First-principles data

With DD-RSH-CAM, we obtain for Br substituting for F in Rb2CaZnF6 (space group Fm-3m) (1 in 24) a calculated largest spacing between adjacent energy levels near the Fermi level of 10.02 eV and a calculated energy gap between occupied and unoccupied states of 10.02 eV. In the lab, undoped TeO3 (VF3-type rhombohedral (phase I, beta-TeO3), R-3c) shows a band gap of 3.25 eV (powder). With DFT (PBEsol), we obtain for Au substituting for Te in TeO3 (space group R-3c) (12.5% Au) a calculated largest spacing between adjacent energy levels near the Fermi level of 1.126 eV and a calculated energy gap between occupied and unoccupied states of 0.000 eV. With HSE12, we obtain for ZnSiPAs (space group I2₁2₁2₁) a calculated largest spacing between adjacent energy levels near the Fermi level of 2.045 eV and a calculated energy gap between occupied and unoccupied states of 2.045 eV. Calculations on a Cd_Zn center in ZnIn₃AsTe₄ (space group P1) (substituted fraction x = 1/4) with DD-r²SCANH yield a calculated largest spacing between adjacent energy levels near the Fermi level of 1.591 eV and a calculated energy gap between occupied and unoccupied states of 1.591 eV. With DSH, we obtain for a Bi_As center (site 6 of 6) in ordered GaP₀.₁₂₅As₀.₇₅Sb₀.₁₂₅ (space group Pm) (substituted fraction x = 1/12) a calculated largest spacing between adjacent energy levels near the Fermi level of 0.931 eV and a calculated energy gap between occupied and unoccupied states of 0.931 eV. Measurements on undoped CdSnO3 (ilmenite, R-3) find a band gap of 3.07 eV. Calculations on a Ca_Cd center in ilmenite cadmium metastannate (substituted fraction x = 1/8) with hybrid DFT (HSE06) yield a calculated largest spacing between adjacent energy levels near the Fermi level of 3.028 eV and a calculated energy gap between occupied and unoccupied states of 3.028 eV. Calculations on a neutral Ga vacancy (site 2 of 3) in Ga5AlP2Sb4 (space group P1) (24-atom cell) with SCAN yield a calculated largest spacing between adjacent energy levels near the Fermi level of 0.322 eV and a calculated energy gap between occupied and unoccupied states of 0.000 eV. Calculations on ordered MoS₀.₇₅Se₀.₇₅Te₀.₅ (space group Cm) with rev-vdW-DF2 (remark: doubtful: it relaxed to a cell whose proportions differ from the given one's by over 8%) yield a calculated largest spacing between adjacent energy levels near the Fermi level of 0.552 eV and a calculated energy gap between occupied and unoccupied states of 0.552 eV.